Computed values

We ran HSE06+D3 on EuGa2Se4 [Fddd] and found that its energy of formation is -1.2 eV/atom. When C15 TaCo2 is calculated with HSE06 (remark: in its own antiferromagnetic order), the net moment is 0.0 μB/atom. We ran PBEsol+U on chalcocyanite (copper sulphate) (remark: on the crystal relaxed again in that, with a U of 7 eV on Cu) and found that its static permittivity is 9. Experiment gives it a static permittivity of 10.3 (298 K). We ran HSEsol on CsOs2O6 [Fd-3m] and found that its net moment is 0.0 μB/atom. We ran PBE+D3 on half-Heusler hafnium nickel tin and found that its volume is 19 Å³/atom. In the lab, it shows a volume of 18.76 Å³/atom (diffraction). We ran vdW-DF-cx on cubic perovskite cesium calcium chloride [Pm-3m] and found that its energy of formation is -2.5 eV/atom. When cubic rubidium sulphide is calculated with r2SCAN0, the volume is 39 Å³/atom. Measurements on Rb2S (Fm-3m) find a volume of 37.31 Å³/atom (diffraction). When half-Heusler HfCoSb [F-43m] is calculated with PBE+U, the volume is 19 Å³/atom.